DFT results

Formula, Symmetry, Case, Functional, Remark, Result, measured
rhombohedral HgCaCl2, No. 166, applied [0001]–[11-20] shear of +2.25%, DFT-HSE06, -, theoretical min. direct gap 3.922 eV, -
tetragonal AgCs5Cl4, No. 139, -, r2SCAN-L, -, average volume per atom 43.9 Å³/atom, -
orthorhombic CuLaO2, No. 51, -, DFT-HSE06, -, average volume per atom 16.2 Å³/atom, CuLaO2 (R-3m): volume = 18.10 Å³/atom (diffraction)
cubic SnMg7, No. 225, -, r2SCAN+D3(BJ)+SOC, -, formation energy per atom -0.04 eV/atom, -
rhombohedral ordered Ge0.5Si0.5C, No. 160, -, DFT-PBEsol, doubtful: two programs disagree under PBEsol, lattice thermal conductivity perpendicular to the c axis at 300 K 203.3 W/(m K), -
Cu2GaBS4, I-4, +4.5% uniaxial strain along [100], DFT-HSE06, -, theoretical min. direct gap 2.955 eV; ΔE vs. the undeformed cell 8.932 meV/atom; stress along the uniaxial loading direction (positive for tension) 3.937 GPa, -
tetragonal GaBa2O3Cl, No. 129, -, DFT-PBEsol, -, me* 0.36 mₑ, -
PbSi3Ge4, R3m, -, DFT-r2SCAN, -, average volume per atom 23.6 Å³/atom, -
Lu2O3, R-3, -, DFT-r2SCAN, without LO-TO splitting, highest optical phonon frequency at Γ 630 cm-1, Lu2O3 (Ia-3): highest zone-centre phonon = 612 cm⁻¹ (Raman)
rhombohedral Cd6MgSe5Te2, No. 160, -, DFT-r2SCAN, -, average volume per atom 30.3 Å³/atom, -
rhombohedral Sc4Pb3O9, No. 148, -, r2SCAN+rVV10, -, formation energy per atom -2.82 eV/atom, -
La2AlSi, Amm2, -, DFT-PBEsol, -, formation energy per atom -0.58 eV/atom, -
cubic GaSc3O, No. 221, -, r2SCAN+rVV10, -, density of states within about 0.2 eV of the Fermi energy 0.580 states/eV per atom; free-carrier plasma energy averaged over all directions 3.668 eV; (ρλ)_avg over directions 14.21 10⁻¹⁶ Ω m², -
trigonal Mo6N, No. 162, -, HSE12s, -, average volume per atom 14.0 Å³/atom, -
tetragonal AlAu5Li, No. 123, -, OFR2, -, density of states within about 0.2 eV of the Fermi energy 0.297 states/eV per atom, -
monoclinic MoZr5, No. 12, -, DFT-r2SCAN, -, lowest ω_opt(Γ) (< 0 if imaginary) -32.60 cm-1, -
cubic In4AsBi3, No. 215, -, SevenNet-0 (machine-learned potential), -, isotropic aggregate VP 2.694 km/s; polycrystalline transverse sound velocity 1.240 km/s; θD^el 124.1 K, -
tetragonal Al6GaCuLa2, No. 99, -, DFT-PBEsol, -, Voigt–Reuss–Hill shear modulus 50.57 GPa; Young's modulus E in the Hill approximation 125.8 GPa; stiffness matrix element C11 138.9 GPa; stiffness matrix element C12 42.54 GPa; stiffness matrix element C13 60.04 GPa; stiffness matrix element C33 134.2 GPa, -
hexagonal Ta2SiB, No. 194, -, DFT-r2SCAN, -, density of states within about 0.2 eV of the Fermi energy 0.381 states/eV per atom, -
tetragonal GaAg2BS4, No. 82, -, DFT-r2SCAN, -, average volume per atom 18.8 Å³/atom, -
tetragonal zirconium(IV) oxide, -, "uniaxially strained by +2% along [001], zero transverse strain", DFT-HSE06, -, theoretical min. direct gap 5.840 eV, "ZrO2 (tetragonal, P42/nmc): smallest direct gap = 5.87 eV (film, nanostructure, 5 nm layers in Al2O3 nanolaminate, Al2O3 absorption subtracted, optical transmission and reflection)"
cubic PtScLiSi, No. 216, -, DFT-PBEsol, -, lowest ω_opt(Γ) (< 0 if imaginary) 188.7 cm-1; mean clamped-ion dielectric constant 16.54; directionally averaged long-wavelength refractive index 4.067; optical birefringence (extraordinary minus ordinary) 0.000, -
trigonal Zn3Hg2MgS6, No. 156, -, DFT-PBEsol, -, me* 0.12 mₑ, -
orthorhombic Al3TaCo2, No. 65, -, DFT-PBEsol, -, density of states within about 0.2 eV of the Fermi energy 0.690 states/eV per atom; Voigt–Reuss–Hill shear modulus 64.22 GPa; Young's modulus E in the Hill approximation 171.2 GPa; Poisson's ratio (Voigt–Reuss–Hill average) 0.333; isotropic aggregate VP 5.697 km/s; polycrystalline transverse sound velocity 2.853 km/s, -